FeCuAsI in P2_1/c, no. 14
functional: r2SCAN+rVV10
volume: 20.4 Å³/atom

ZrSi2S6 in C2/c, no. 15
functional: r2SCAN+rVV10
volume: 23.0 Å³/atom

Sc2ZrO5 in P-1, no. 2
functional: r²SCAN
volume: 11.7 Å³/atom

Cu5BO3Se in P1, no. 1
functional: r2SCAN+rVV10
volume: 13.0 Å³/atom

MgCu4Sn-type YMgNi4
functional: r²SCAN
volume: 13.9 Å³/atom

Rh5AuC4 in P3
functional: r²SCAN
volume: 12.7 Å³/atom

Ti4Mn in I4/m, no. 87
functional: r²SCAN
volume: 15.6 Å³/atom

Ag2TaNbTe5 in P-1, no. 2
functional: r2SCAN+rVV10
volume: 26.3 Å³/atom

GaNbO2 in P-6m2, no. 187
functional: r²SCAN
volume: 12.2 Å³/atom

V2CoBeB6 in Amm2, no. 38
functional: r²SCAN
volume: 7.7 Å³/atom

SrNiIn2O5 in C2/m
functional: r2SCAN+U
volume: 12.5 Å³/atom

KLiO2 in Pmmn, no. 59
functional: r²SCAN
volume: 13.7 Å³/atom

Bi2Ni2O5 in P-1
functional: r2SCAN+U+rVV10
volume: 13.9 Å³/atom

Al4O5 in P-1, no. 2
functional: r²SCAN
volume: 9.9 Å³/atom

K2ZnH2O in Cmcm, no. 63
functional: r²SCAN
volume: 18.3 Å³/atom

MgAu in Pnma, no. 62
functional: r²SCAN
volume: 17.6 Å³/atom
expt.: MgAu (Pm-3m): volume = 17.31 Å³/atom (diffraction)

CaZn2CoTe4 in Pmn2_1, no. 31
functional: r²SCAN
volume: 31.7 Å³/atom

strontium acetylide in I4/mcm, no. 140
functional: r²SCAN
volume: 17.3 Å³/atom
expt.: SrC2 (I4/mmm): volume = 19.09 Å³/atom (diffraction)

SrYMgZr2N5 in P3m1, no. 156
functional: r²SCAN
volume: 13.9 Å³/atom

Li24Zr6O19(O2)5 in Cm, no. 8
functional: r2SCAN+rVV10
volume: 9.4 Å³/atom

Ba3Ge4O6 in P-1, no. 2
functional: r²SCAN
volume: 19.0 Å³/atom

Mn2Pd3S6 in Im-3m, no. 229
functional: r²SCAN
volume: 21.1 Å³/atom

ScAuGe in F-43m, no. 216
functional: SCAN
volume: 19.7 Å³/atom
expt.: ScAuGe (P63mc): volume = 18.34 Å³/atom (diffraction)

SrTiO2(TeO3) in P-1, no. 2
functional: r²SCAN
volume: 14.8 Å³/atom

Zn2Fe3N3 in P63/mmc
functional: r²SCAN
volume: 12.3 Å³/atom

Zn3Fe2In4Te12 in I-42m
functional: r2SCAN+rVV10
volume: 31.9 Å³/atom

Ba2PtSiO6 in P21
functional: r²SCAN
volume: 17.5 Å³/atom

ScTa3Fe7Ni in P3m1, no. 156
functional: r²SCAN
volume: 13.7 Å³/atom

Nb2Cu2B in P4/m, no. 83
functional: r²SCAN
volume: 13.0 Å³/atom

LiMg7Fe8Ge8 in P4mm, no. 99
functional: r²SCAN
volume: 15.9 Å³/atom

Ta3Te5 in P2_1/m, no. 11
functional: r2SCAN+rVV10
volume: 29.0 Å³/atom

Cs2Zn2Sb4Te9 in C2/m, no. 12
functional: HSEsol
volume: 35.5 Å³/atom